compound, symmetry, system, theory, remark, highest zone-center phonon frequency [cm⁻¹], experiment
Cd3In2GaP3Se3, "Cm, No. 8", at 3 GPa, MACE-MPA-0+D3(BJ) (machine-learned potential), without LO-TO splitting, 360, -
ZrTiTa4Mo6, C2/m, at 2.5 GPa, EAM (force field), without LO-TO splitting, 278, -
zinc-blende cobalt mononitride, -, -, PBEsol, without LO-TO splitting, 641, -
HfPdCuIn, "F-43m, No. 216", -, SevenNet-l3i5 (machine-learned potential), without LO-TO splitting, 159, -
WZnAl2, "I-4m2, No. 119", +2% biaxial strain in the (001) plane, SOGGA, without LO-TO splitting, 338, -
AgGaSeTe, "I212121, No. 24", -, PBEsol, without LO-TO splitting, 222, -
Ti2In, "Cmcm, No. 63", -, HSE06, without LO-TO splitting, 290, -
CsBaF3, "R3c, No. 161", -, r2SCAN, without LO-TO splitting, 377, -
zinc-blende beryllium selenide, -, +4.5% shear strain between [001] and [110], r2SCAN, without LO-TO splitting, 511, "BeSe (F-43m): highest zone-centre phonon = 501 cm⁻¹ (film, Raman scattering)"
InGa3NAs3, Pm, +2% biaxial strain in the (010) plane, PBEsol, without LO-TO splitting, 511, -
Mo2RuIr5Al4, "I4/mmm, No. 139", -0.8% uniaxial strain along [100], r2SCAN, without LO-TO splitting, 394, -
rutile stannic oxide, -, -, PBEsol, without LO-TO splitting, 733, "highest zone-centre phonon = 776 cm⁻¹ (rutile, B2g Raman)"
TaPd2, "Immm, No. 71", -1.5% biaxial strain in the (100) plane, PBEsol, without LO-TO splitting, 221, -
FeCo2Zn, "Fm-3m, No. 225", -, r2SCAN, without LO-TO splitting, 273, -
Li2GeMoN4, I-4, -1% biaxial strain in the (001) plane, HSE06, without LO-TO splitting, 961, -
InAl3Ga3P4Sb3, "Cm, No. 8", -3% biaxial strain in the (001) plane, r2SCAN, without LO-TO splitting, 451, -
MgBeSn2P2As2, "P1, No. 1", +2% biaxial strain in the (001) plane, HSE06, without LO-TO splitting, 508, -
Ba2TiMnSe6, "P-3m1, No. 164", +0.75% biaxial strain in the (0001) plane, PBEsol, not the ground state; without LO-TO splitting, 290, -
delta′-dititanium nitride, "I41/amd, No. 141", -, PET-OMAD-S (machine-learned potential), without LO-TO splitting, 655, -
Y3PS2, P-3m1, -, PET-OMat-S (machine-learned potential), without LO-TO splitting, 297, -
hafnium triselenide, "P21/m, No. 11", "-1.5% biaxial strain in the (001) plane, other dimensions held", rVV10, without LO-TO splitting, 250, "unstrained HfSe3 (P21/m): highest zone-centre phonon = 295 cm⁻¹ (298 K, Ag mode, Raman)"
ScCo2Sn, Fm-3m, at 5 GPa, HSE06, doubtful; without LO-TO splitting, 276, -
Zr3Ti3Ge2As, P-62m, -, PBEsol, without LO-TO splitting, 314, -
LaLu2In, "P4/mmm, No. 123", -, MACE-MPA-0 (machine-learned potential), without LO-TO splitting, 103, -